DFT results

β-GaSe, B atom occupying a Ga lattice site, 1 in every 16 substituted by r²SCAN+D3(BJ) => substitution energy 1.83 eV
ordered WS₀.₅Te₁.₅ (Pm, monoclinic), free-standing 2D crystal, 1-layer slab by r²SCAN+D3(BJ) => cleavage energy Ecl 0.20 J m⁻²
In₂Ga₄P₅As (P3m1, trigonal), Pb atom occupying a Ga lattice site (site 2 of 4), 1 in every 16 substituted by optB88-vdW (remark: doubtful: the moment doesn't fit the electron count, so bands are partly filled on this k-mesh) => total magnetization of the cell 0.556 μ_B, largest on-site spin moment 0.087 μ_B
Sc₂IrCu (Fm-3m, cubic), neutral Sc vacancy, 32-atom host supercell by r2SCAN => DOS within ~0.4 eV of EF 0.561 states/eV per atom
ScCu₅Sn₂ (P4/mmm, tetragonal), Y atom occupying a Sc lattice site, 1 in every 4 substituted by r2SCAN => substitution energy 0.17 eV
MoGeSi (P4/nmm, tetragonal), (100) surface plane, slab thickness = 8.5 Å by r2SCAN => calculated bandgap 0.00 eV
TaSn₃S₂Se₆ (P3m1, trigonal), neutral Se antisite on the Sn site (site 3 of 3), 48-atom host supercell by rVV10 => DOS within ~0.4 eV of EF 0.264 states/eV per atom
BaSi4O9 (P-6c2), Cd substituting for Si (6-fold site), 1 in 8 by HSE06 => a 6.638 Å, lattice parameter c 9.825 Å, mean dopant–neighbour distance over the 6 closest atoms 2.146 Å, relative change in volume per atom 8.994 %
InTaO₄ (C2/m, monoclinic), (001) surface plane, slab thickness = 6.6 Å by N12 => E_vac − E_CBM 5.73 eV
HfZr₂Ru₃ (P4/mmm, tetragonal), W atom occupying a Hf lattice site, 1 in every 4 substituted by PET-OMat-S (machine-learned potential) => substitution energy 2.46 eV
Fe2Si (P-3m1), Pd substituting for Fe (next to 2 Fe and 6 Si), 1 in 24 by PBEsol => DOS within ~0.4 eV of EF 0.650 states/eV per atom, near-EF spin polarization 20.88 %, total magnetization of the cell 26.04 μ_B, largest on-site spin moment 2.617 μ_B
Sc5Bi3S (P63/mcm) by MACE-MPA-0 (machine-learned potential) => bulk elastic modulus 76 GPa
In₅GaP₅Sb (Pmm2, orthorhombic), neutral In vacancy (site 2 of 5), 24-atom host supercell by PBEsol (remark: doubtful) => total magnetization of the cell 0.250 μ_B, largest on-site spin moment 0.029 μ_B
CuTiGe (I4/mmm, tetragonal), (001) surface plane, slab thickness = 13.0 Å by PBEsol => DOS within ~0.2 eV of EF 0.536 states/eV per atom
TaSn₂ (P6₂22, hexagonal), (0001) surface plane, slab thickness = 12.3 Å by PBEsol => calculated bandgap 0.00 eV
KNa₃OBr₂ (Immm, orthorhombic) by rSCAN (remark: doubtful: it includes the strain energy of another functional's geometry) => enthalpy of mixing ΔH_mix from the I4/mmm end members K₄OBr₂ and Na₄OBr₂ 57.20 meV/atom
ordered FeGa₀.₂Al₀.₈ (P4/mmm, tetragonal), (110) surface plane, slab thickness = 4.0 Å by HSE06 (remark: doubtful) => electron work function 4.41 eV
orthorhombic perovskite CaTiO₃, Lu atom occupying a Ca lattice site, 1 in every 8 substituted by r2SCAN => substitution energy -0.72 eV
Nb₅Ru₃ (P4/mmm, tetragonal), neutral Ru vacancy (site 2 of 2), supercell of 32 atoms, under ruthenium-rich conditions by mBEEF (remark: doubtful: it includes the strain energy of another functional's geometry) => defect formation enthalpy ΔHf 1.85 eV
Ca₂Au₃Sn₂ (C2/m, monoclinic), neutral Sn vacancy (11-fold site), pure-element reservoirs, 42-atom supercell by HSE06 (remark: doubtful: it includes the strain energy of another functional's geometry) => defect formation enthalpy ΔHf 2.27 eV
Zr₅C₃N₂ (R-3m, rhombohedral), neutral Zr vacancy (site 2 of 3), pure-element reservoirs, 40-atom supercell by LDA (remark: doubtful: it includes the strain energy of another functional's geometry) => defect formation enthalpy ΔHf 6.91 eV
Nb2MoS6, sheet by SCAN => formation energy -1.11 eV/atom
NdO₂ (C2/m, monoclinic), (010) surface plane, slab thickness = 8.0 Å by PBEsol => avg. NN distance rNN 1.979 Å, film thickness measured between the outermost atomic centers 5.995 Å, smallest interatomic separation 1.468 Å
ZrAuZn₂ (F-43m, cubic), Ni atom occupying a Zn lattice site (next to 4 Au and 4 Zn), 1 in every 16 substituted by PBEsol => DOS within ~0.4 eV of EF 0.293 states/eV per atom
Mg₃Rh₂Zn₄ (C2/m, monoclinic), (001) surface plane, slab thickness = 7.7 Å by r2SCAN => DOS within ~0.2 eV of EF 0.392 states/eV per atom
Sn₄S₆SeTe (P3m1, trigonal), Al atom occupying a Sn lattice site (site 4 of 4), 1 in every 16 substituted by r²SCAN+D3(BJ) => DOS within ~0.4 eV of EF 0.213 states/eV per atom
Ag₂Al (P4/nmm, tetragonal) by r2SCAN => calculated bandgap 0.00 eV
TaWMo₄ (Cmmm, orthorhombic) by PBEsol => cell volume per atom 15.7 Å3/atom
CaMnIrGe₂ (I-4m2, tetragonal), (100) surface plane, slab thickness = 8.0 Å by HISS => net spin moment 0.78 μB/atom
purple plague (AuAl2) (Fm-3m), Sb substituting for Al, 1 in 16 by MS-B86bl => DOS within ~0.4 eV of EF 0.265 states/eV per atom
ferroelectric LiNbO₃, Br atom occupying an O lattice site, 1 in every 24 substituted by HSE06 (remark: doubtful: the run may have ended in a false, metastable or unconverged electronic or spin state) => calculated maximum bandgap in the neighbourhood of the Fermi energy 3.706 eV, calculated occupied-unoccupied gap 0.000 eV; vs measured: undoped LiNbO3 (R3c): optical gap 3.91 eV (UV absorption edge at an absorption coefficient of 20 cm-1)
BaPdAuGe₂ (Cmme, orthorhombic), K atom occupying a Ba lattice site, 1 in every 6 substituted by HSE06 => substitution energy 1.96 eV